Calculated properties

LiYPdGe [F-43m], on the lattice of LiYPdSn
functional: DFT-HSE06
calculated direct band gap: 0.849 eV

lithium tantalum bismuth oxide Li<sub>2</sub>TaBiO<sub>6</sub> [R3]
functional: DD-RSH-CAM
calculated direct band gap: 4.510 eV

potassium azide [R-3m]
functional: vdW-DF-cx
calculated direct band gap: 4.568 eV

cubic indium mononitride, +1.2% biaxial strain in the (001) plane
functional: DFT-HSE06
calculated direct band gap: 0.387 eV
experimental value: unstrained InN (zincblende, F-43m): band gap = 0.61 eV (direct)

ordered Sc<sub>0.25</sub>Al<sub>0.75</sub>N [P3m1]
functional: DD-RSH-CAM
calculated direct band gap: 5.045 eV

sodium lead cadmium chloride Na<sub>2</sub>PbCdCl<sub>6</sub> [R3], +0.5% uniaxial strain along [1-100]
functional: evGW0@PBEsol
calculated direct band gap: 5.845 eV

ordered FeAl<sub>1.5</sub>Ga<sub>0.5</sub> [C2], -0.5% biaxial strain in the (001) plane
functional: MN15
calculated direct band gap: 2.725 eV

CaHe<sub>2</sub>TiF<sub>6</sub> [Fm-3m]
functional: DFT-HSE06
calculated direct band gap: 7.126 eV

barium tungsten oxide Ba<sub>2</sub>WO<sub>5</sub> [Pnma], +3% uniaxial strain along [001], other dimensions held
functional: DFT-HSE06
calculated direct band gap: 4.298 eV
experimental value: unstrained Ba2WO5 (Pnma): band gap = 3.9 eV (powder, UV-vis diffuse reflectance)

zirconium titanium tin sulfide ZrTiSnS<sub>6</sub> [P3m1], +2% uniaxial strain along [11-20]
functional: r2SCAN+D3(BJ)
calculated direct band gap: 0.665 eV

Pb<sub>2</sub>TeBr<sub>2</sub> [R-3m], on the lattice of Pb2TeI2
functional: r2SCAN+rVV10
calculated direct band gap: 2.036 eV

ilmenite cadmium metastannate, +1.5% uniaxial strain along [11-20]
functional: DFT-PBEsol
calculated direct band gap: 1.131 eV
experimental value: unstrained CdSnO3 (ilmenite, R-3): band gap = 3.07 eV